DFT results

LDA run on MgTiO3 (Imma) finished: cell volume per atom = 9.9 Å³/atom [experiment: MgTiO3 (R-3): volume 10.26 Å³/atom (diffraction)]
MACE-MPA-0 (machine-learned potential) run on SrRuO3 (C2/m), -1% biaxial strain in the (100) plane finished: cell volume per atom = 13.2 Å³/atom [experiment: unstrained SrRuO3 (Pnma): volume 12.08 Å³/atom (diffraction)]
WC run on HgMg2Li (Fm-3m) finished: cell volume per atom = 19.1 Å³/atom
PBE+D3 run on romarchite (tin monoxide), (001)-plane biaxial strain: -3.6% finished: cell volume per atom = 17.5 Å³/atom [experiment: unstrained SnO (P4/nmm): volume 17.46 Å³/atom (diffraction)]
LDA run on AlHf6SiC4 (P-6m2) finished: cell volume per atom = 14.3 Å³/atom
PBEsol run on ordered Cu3Al0.5Ga0.5 (Pmm2), pressure: 5 GPa finished: cell volume per atom = 11.6 Å³/atom
PBE run on Ni7Co2Fe2Mn (Pmmm), (001)-plane biaxial strain: -1% finished: cell volume per atom = 11.1 Å³/atom
SevenNet-l3i5 (machine-learned potential) run on AlTaO4 (P-4m2) finished: cell volume per atom = 10.1 Å³/atom [experiment: AlTaO4 (C2/m): volume 11.73 Å³/atom (diffraction)]
PBE+D3(BJ) run on Sb4Se3Te3 (C2/m), at 6 GPa finished: cell volume per atom = 26.2 Å³/atom
Stillinger-Weber (force field) run on ordered ZnS0.5Se0.5 (R3m), +1.6% axial strain in the [0001] direction finished: cell volume per atom = 21.5 Å³/atom
r2SCAN run on MoCoSi (F-43m) finished: cell volume per atom = 14.0 Å³/atom
PBEsol run on MgZnSSe (P3m1) finished: cell volume per atom = 22.5 Å³/atom
r2SCAN run on aluminum antimonide (F-43m) finished: cell volume per atom = 29.4 Å³/atom [experiment: volume 28.86 Å³/atom (diffraction)]
PET-OMat-S (machine-learned potential) run on HVO2 (Cmcm) finished: cell volume per atom = 9.2 Å³/atom
PET-OMAD-S (machine-learned potential) run on In4NPAs2 (Pm) finished: cell volume per atom = 23.9 Å³/atom
SevenNet-0 (machine-learned potential) run on BaPO2I (Cmcm) finished: cell volume per atom = 23.6 Å³/atom
PBE run on ordered Na0.5Li0.5Si (Imm2) finished: cell volume per atom = 26.5 Å³/atom
PBE+U run on Mn2K6O7 (P2_1/c) finished: cell volume per atom = 19.1 Å³/atom
PBEsol run on HgZn5Te6 (Cm), -3% biaxial strain in the (100) plane finished: cell volume per atom = 27.8 Å³/atom
PET-OMat-S (machine-learned potential) run on ordered KTa0.5Nb0.5O3 (Fm-3m), (001)-plane biaxial strain: -2.4% finished: cell volume per atom = 12.7 Å³/atom
PET-MAD-S 1.6 (machine-learned potential) run on Zr4GeSb7 (Pm), (001)-plane biaxial strain: +1.6% finished: cell volume per atom = 24.1 Å³/atom
r2SCAN run on WAlN2 (P3m1), +1.2% biaxial strain in the (0001) plane finished: cell volume per atom = 11.3 Å³/atom
r2SCAN run on ordered LuTa0.5Nb0.5O4 (Immm), -1.2% axial strain in the [001] direction finished: cell volume per atom = 12.7 Å³/atom
PBE run on ordered Sn0.5Ge0.25Si0.25O2 (Cmmm) finished: cell volume per atom = 10.7 Å³/atom
LDA run on Mo2SSeTe2 (P3m1), +2% biaxial strain in the (0001) plane finished: cell volume per atom = 21.3 Å³/atom
optB88-vdW run on SnTaSe4 (P-3m1) finished: cell volume per atom = 25.1 Å³/atom
PBEsol run on CaLa3In4 (I4mm) finished: cell volume per atom = 28.7 Å³/atom
r2SCAN run on Zn4RbAs3 (P4/mmm), (001)-plane biaxial strain: -1.5% finished: cell volume per atom = 22.0 Å³/atom [experiment: unstrained Zn4RbAs3 (P4/mmm): volume 22.52 Å³/atom (200 K, diffraction)]
PET-OMat-S+D3(BJ) (machine-learned potential) run on AlBNP (P-6m2) finished: cell volume per atom = 14.0 Å³/atom
SevenNet-0+D3(BJ) (machine-learned potential) run on θ-alumina finished: cell volume per atom = 9.5 Å³/atom [experiment: volume 9.37 Å³/atom (diffraction)]
PBEsol run on Si3CGe2 (P3m1), (0001)-plane biaxial strain: +1.5% finished: cell volume per atom = 17.9 Å³/atom
PET-OMat-S (machine-learned potential) run on ordered In0.5Ga0.5P0.25As0.5Sb0.25 (Pmm2) finished: cell volume per atom = 27.3 Å³/atom